Computed values

- Ba2HFI2 (space group P21/m, #11), 2/2 SL: r2SCAN meta-GGA E_form -2.4 eV atom⁻¹
- Zr2InGa (space group Cmmm): r2SCAN meta-GGA mean atomic volume 20 Å3/atom
- GaAu2Mg (space group P63/mmc, #194): optB88-vdW (remark: doubtful: it includes the strain energy of another functional's geometry) E_form -0.4 eV atom⁻¹
- AlGa2Ni2 (space group P-3m1, #164): vdW-DF2 calculated electronic band gap 0.0 eV
- AgAl (space group P-6m2, #187), 1/1 SL: r2SCAN meta-GGA mass per unit volume 6.822 g/cm³, nearest-neighbor distance averaged over all atoms 2.782 angstrom, unit-cell edge length a 2.929 angstrom, unit-cell parameter c 4.419 angstrom, mean Al–neighbor distance (12 nearest neighbors) 2.855 angstrom, mean Ag–neighbor distance (12 nearest neighbors) 2.855 angstrom
- In2AgCuTe4 (space group Pm, #6), 2/2 SL: r2SCAN meta-GGA mean Cu–neighbor distance (4 nearest neighbors) 2.616 angstrom, mean Ag–neighbor distance (4 nearest neighbors) 2.768 angstrom
- NiRu (space group P4/nmm, #129): WC N(E) within ~0.4 eV of E_F 1.363 states/eV per atom
- SrFeO2 (space group Cmcm): r2SCAN+rVV10 largest atomic spin magnetic moment 3.471 μ_B [expt.: SrFeO2 (P4/mmm): ordered moment = 3.6 μB (for Fe, 10 K, neutron powder diffraction)]
- TaTi (space group Pmmn, #59): r2SCAN meta-GGA mean atomic volume 18 Å3/atom
- discandium carbide (space group P-3m1, #164): MS2 N(E) within ~0.4 eV of E_F 0.735 states/eV per atom
- 1T-germanium disulfide: RPA@r2SCAN E_form -0.4 eV atom⁻¹ [expt.: GeS2 (phase not stated): formation enthalpy = -125.4 kJ/mol (298 K)]
- Zn4S2TeSe (space group I-4, #82), 1/1 SL: HSE06 hybrid DFT mass per unit volume 4.850 g/cm³, nearest-neighbor distance averaged over all atoms 2.411 angstrom, unit-cell edge length a 5.677 angstrom, unit-cell parameter c 11.31 angstrom, mean Se–neighbor distance (4 nearest neighbors) 2.486 angstrom, mean Te–neighbor distance (4 nearest neighbors) 2.611 angstrom
- Pd6AlIn (space group Fm-3m), 1 + 1 superlattice: OFR2 mean atomic volume 15 Å3/atom
- Rh3Ir3Gd2C2 (space group R-3m, #166), 1/1 SL: MS-B86bl net magnetization 1.4 μB per atom
- InAu4La (space group F-43m, #216): HSE06 hybrid DFT E_form -0.5 eV atom⁻¹
- CsRbBr2Cl4 (space group R-3m), 1 + 1 superlattice: MS2 (remark: doubtful) reciprocal of the direction-averaged inverse hole effective mass 2.835 m0